Calculated properties

NaNiBO3 (P2_13) was studied in r2SCAN+U, where its volume per atom equals 11.2 Å³ per atom.
KIrCd3 (Pm-3m) was studied in PBE, where its volume per atom equals 29.5 Å³ per atom.
Within r2SCAN, CdSnBi (C2/m) is found to have a volume per atom of 35.5 Å³ per atom.
wolframite-type ferric vanadate (P2/c) was studied in PBE, where its volume per atom equals 10.1 Å³ per atom. Experimentally, FeVO4 (Cmcm) has a volume of 11.86 Å³/atom (diffraction).
Within PBE, NaCrVF6 (P-31c) is found to have a volume per atom of 12.2 Å³ per atom.
Within HSE06, NaMoSi2O6 (P-1) is found to have a volume per atom of 11.2 Å³ per atom.
praseodymium mononitride (P6_3mc) was studied in r2SCAN, where its volume per atom equals 20.7 Å³ per atom. In experiments on PrN (Fm-3m), the volume is 18.63 Å³/atom (diffraction).
Within HSE06, Na3Y(CO3)3 (Ama2) is found to have a volume per atom of 11.9 Å³ per atom. Experimentally, it has a volume of 11.75 Å³/atom (293 K, diffraction).